Computed values

At the optB88-vdW level, C49 hafnium digermanide (ε_biax = -4.5% in the (010) plane) shows a V/N of 17.7 Å³ per atom. When unstrained HfGe2 (Cmcm) is measured, the volume is 18.03 Å³/atom (diffraction).